First-principles data

crystal  symmetry  method  remark  formation energy per atom [eV atom⁻¹]  measured
Ag3Sn  I4/mmm  MS0  doubtful: it includes the strain energy of another functional's geometry  -0.04  Ag3Sn (Pmmn): formation enthalpy = -18.76 kJ/mol (298.15 K, solid-state EMF at 327-427 K)